Computed values

rhombohedral Cd5 Mg2 Se7 (R3m) by r2SCANh -> computed direct gap E_g,dir 1.960 eV
monoclinic ordered Sn0.5Ge0.5SSe (Cm), -1% biaxial strain in the (100) plane by AK13 -> computed direct gap E_g,dir 1.126 eV
orthorhombic BaNb2O6 (barium metaniobate) (Pmma) by HSE -> computed direct gap E_g,dir 3.882 eV [expt.: BaNb2O6 (C2221): band gap 3.84 eV (powder, diffuse reflectance)]
Zr2Sn2S5Se3 (P3m1) by LDA -> computed direct gap E_g,dir 1.050 eV
rhombohedral ZrSe2 (zirconium diselenide) (R-3m), on the lattice of SnSe2 by r2SCAN+D3(BJ) -> computed direct gap E_g,dir 1.413 eV [expt.: unstrained ZrSe2 (P-3m1): smallest direct gap 1.61 eV]
orthorhombic Cs2 Pd1 S2 (Cmc21) by evGW0@r2SCAN -> computed direct gap E_g,dir 3.036 eV
PF3 (Ama2) by LC-ωPBE -> computed direct gap E_g,dir 13.41 eV
Cs4Ta3NbO12 (Im-3m) by HSE -> computed direct gap E_g,dir 2.885 eV